{"formula": "GaAl2As3", "sg": "P3m1", "xc": "GFN1-xTB (tight binding)", "volume [Å³/atom]": 22.4}
{"formula": "Zn3SSe2", "sg": "Cmc21, No. 36", "xc": "Stillinger-Weber (force field)", "volume [Å³/atom]": 21.9}
{"formula": "ordered Sn0.25Ge0.25Si0.5O2", "sg": "R3m, No. 160", "xc": "PBE", "volume [Å³/atom]": 20.9}
{"formula": "AlInGa2Sb4", "sg": "P-4m2", "xc": "PET-MAD-S 1.6 (machine-learned potential)", "volume [Å³/atom]": 30.5}
{"formula": "Ba2BiTaO6", "sg": "I4/m", "xc": "LDA", "volume [Å³/atom]": 15.3}
{"formula": "niobium pentoxide", "sg": "Pmmn, No. 59", "case": "-2% biaxial strain in the (010) plane", "measured": "unstrained Nb2O5 (C2/c): volume 11.91 Å³/atom (diffraction)", "xc": "PBEsol", "volume [Å³/atom]": 13.6}
{"formula": "CdZnO2", "sg": "P-4m2", "xc": "r2SCAN+D3(BJ)-ATM", "volume [Å³/atom]": 13.8}
{"formula": "ordered In0.5Sc0.5N", "sg": "P3m1, No. 156", "xc": "PBEsol", "volume [Å³/atom]": 14.8}